Ag4CuNiSn2 in Pm, +1.6% biaxial strain in the (100) plane | PET-OMat-S (machine-learned potential) | atomic volume: 18 A^3/atom
ordered Sb2Se0.5S2.5 in P21/m, No. 11 | PET-OMat-S+D3(BJ) (machine-learned potential) | atomic volume: 24 A^3/atom
NaBiTi2O6 (BNT) in R3, No. 146, +1.6% uniaxial strain parallel to [0001] | PET-MAD-S 1.6 (machine-learned potential) | atomic volume: 12 A^3/atom
Co2 Mn3 Ni1 in P4/mmm, No. 123, (001) biaxial strain, ε = -1.6% | MEAM (force field) | atomic volume: 11 A^3/atom
N2 Ta1 W1 in P4/mmm, No. 123 | MACE-MPA-0 (machine-learned potential) | atomic volume: 11 A^3/atom
ordered Sn0.5Ge0.5 in P63mc, No. 186, P = 1 GPa | PET-OMat-S (machine-learned potential) | atomic volume: 29 A^3/atom
Na2GeO3 (sodium metagermanate) in Cmc21, No. 36 | AM05 | atomic volume: 14 A^3/atom [experiment: volume = 13.83 Å³/atom (diffraction)]
33R-carborundum in R3m, No. 160, -1% uniaxial strain parallel to [1-100] | Tersoff (force field) | atomic volume: 10 A^3/atom [experiment: unstrained SiC (P3m1): volume = 10.33 Å³/atom (diffraction)]
Cu3 Ni3 Sn2 in Pm, No. 6, +0.75% uniaxial strain parallel to [001] | GGA-PBEsol | atomic volume: 13 A^3/atom
ordered Ge0.75Sn0.25 in P-4m2, No. 115, +2.4% uniaxial strain parallel to [110] | LDA | atomic volume: 25 A^3/atom
In2SbI in P63mc, +1% biaxial strain in the (0001) plane | PET-OMat-S+D3(BJ) (machine-learned potential) | atomic volume: 41 A^3/atom
As1 K3 Li3 P1 in R3m, No. 160 | GGA-PBEsol | atomic volume: 27 A^3/atom